Simulation summary

Compound & Space group & Case & Functional & Remark & Result & measured \\
\hline
ReSSe & P6$_3$mc, no. 186 & P = 2 GPa & PBE+D3(BJ) & - & volume per atom 17 Å³/atom & - \\
Ru$_4$Co & R$\bar{3}$m, no. 166 & -2.4% isotropic strain within the (0001) plane & PET-OMat-S (machine-learned potential) & - & volume per atom 13 Å³/atom & - \\
Fe$_7$Co & Im$\bar{3}$m, no. 229 & - & MACE-MPA-0 (machine-learned potential) & - & volume per atom 12 Å³/atom & - \\
MgTiO3 & I4/mcm & - & SevenNet-0 (machine-learned potential) & - & lowest optical phonon frequency at Γ (imaginary shown as negative) -260.4 cm⁻¹ & - \\
Se & P3$_1$21, no. 152 & - & r2SCAN+D4 & doubtful: it relaxed to a cell whose proportions differ from the given one's by over 8% & bulk modulus B 18 GPa & bulk modulus = 9.1 GPa (hexagonal, 298 K) \\
TaMoN$_2$ & Imm2, no. 44 & - & DFT-PBEsol & - & cell parameter a 2.898 Å; cell parameter along the b axis 11.47 Å; c 4.919 Å; crystal density 12.39 g cm⁻³; nearest-neighbor distance averaged over all atoms 2.181 Å; smallest first-neighbour distance of tantalum 2.176 Å & - \\
Li$_2$SbNbS$_6$ & R$\bar{3}$, no. 148 & - & DFT-PBEsol & - & volume per atom 19 Å³/atom & - \\
w-InN & - & - & DFT-PBEsol & - & volume per atom 15 Å³/atom & volume = 15.39 Å³/atom (diffraction) \\
Ge3Si3N8 & Imm2 & -3% uniaxial strain along [100] & DFT-PBE & - & maximum distance from Ge to its first-shell neighbors 2.030 Å; average transverse strain 0.528 % & - \\
Ge2N2O & Cmc21 & +3% biaxial strain in the (001) plane, other dimensions held & DFT-PBE & - & average electron effective mass 0.28 m0 & - \\
Cd2STe & P3m1 & P3m1 order with 12% unlike pairs & Stillinger-Weber (force field) & - & total energy minus that of the P3m1 configuration in which 25% of pairs are unlike -0.102 meV/atom & - \\
In2Al5PAs6 & Cm & - & HSE06@PBE & - & computed band-gap energy 1.9 eV & - \\
MnCoPd3Ni3 & P-4m2 & - & SevenNet-l3i5 (machine-learned potential) & without LO-TO splitting & highest optical phonon frequency at Γ 262 cm⁻¹ & - \\
CO$_2$ & P3$_2$21, no. 154 & - & MS2 & - & computed band-gap energy 7.1 eV & - \\
ordered Ge$_{0.375}$Si$_{0.625}$ & Pmm2, no. 25 & +1% isotropic strain within the (001) plane & DFT-PBEsol & - & lowest optical phonon frequency at Γ (imaginary shown as negative) 78.58 cm⁻¹ & - \\
Ni$_2$InBi & P4mm, no. 99 & P = 8 GPa & DFT-PBEsol & - & computed band-gap energy 0.0 eV & - \\
LiBeP & P4/nmm, no. 129 & - & hybrid DFT (HSE06) & - & computed direct band gap 2.327 eV & - \\
LuFe2O4 & C2/m & +2% biaxial strain in the (001) plane & PW91 & doubtful: the gap is so narrow that the bands may be crossed or inverted & computed band-gap energy 0.0 eV & LuFe2O4 (R-3m): optical gap = 0.5 eV (roughly, the onset of charge transfer from Fe²⁺ to Fe³⁺, at an unstated temperature, from optical transmittance, on a single crystal) \\
Rb2MnOF4 & Cmcm & - & PBE+U & - & magnetic moment per atom 0.0 μB per atom & - \\
Ba2SnTiO6 & P4/mmm & - & DFT (r2SCAN) & - & computed direct band gap 2.480 eV & - \\
ordered Sn$_{0.5}$Si$_{1.5}$GeC & Cmm2, no. 35 & P = 2.5 GPa & PET-OMat-S (machine-learned potential) & - & volume per atom 16 Å³/atom & - \\
ordered Al$_{0.2}$Sc$_{0.8}$N & R$\bar{3}$m, no. 166 & -1% isotropic strain within the (0001) plane & DFT (r2SCAN) & - & volume per atom 11 Å³/atom & - \\
Zr$_4$Al$_3$ & P6/mmm, no. 191 & - & PW91 & - & density of electronic states g(E) within roughly 0.2 eV on either side of the Fermi level 0.528 states/eV per atom & - \\
LuScZr$_2$O$_7$ & Imma, no. 74 & - & DFT (r2SCAN) & - & ΔH$_f$ -3.6 eV/atom & - \\
TiMoSe$_2$S$_2$ & P$\bar{6}$m2, no. 187 & -3% (0001) biaxial strain, out-of-plane dimension fixed & DFT (r2SCAN) & - & computed band-gap energy 0.0 eV & - \\
HfZrTi$_2$NbN$_5$ & Imm2, no. 44 & - & DFT (r2SCAN) & - & volume per atom 11 Å³/atom & - \\
ordered GeS$_{0.25}$Te$_{0.75}$ & Pm, no. 6 & +4.5% (010) biaxial strain, out-of-plane dimension fixed & r2SCAN+rVV10 & - & average electron effective mass 0.47 m0 & - \\
Fe$_4$Co$_3$Ni & Cmmm, no. 65 & -1.5% (001) biaxial strain, out-of-plane dimension fixed & DFT-PBEsol & - & nearest-neighbor distance averaged over all atoms 2.391 Å; smallest first-neighbour distance of iron 2.385 Å & - \\
Ni$_2$MgGe & Fm$\bar{3}$m, no. 225 & in the Ni$_2$MgSn lattice & DFT (r2SCAN) & - & density of electronic states g(E) within roughly 0.2 eV on either side of the Fermi level 0.605 states/eV per atom; mean Fermi velocity ⟨v$_F$⟩ 5.290 10⁵ m/s; maximum site-projected spin moment 0.000 μ_B & - \\
TlGaSeTe & Fmmm, no. 69 & - & DFT-PBEsol & - & computed band-gap energy 0.3 eV & - \\
AlInO$_3$ & R3c, no. 161 & - & HSE03 & - & computed band-gap energy 3.8 eV & - \\
SrWO$_2$Se & P4/mmm, no. 123 & - & revPBE & - & density of electronic states g(E) within roughly 0.2 eV on either side of the Fermi level 0.536 states/eV per atom & - \\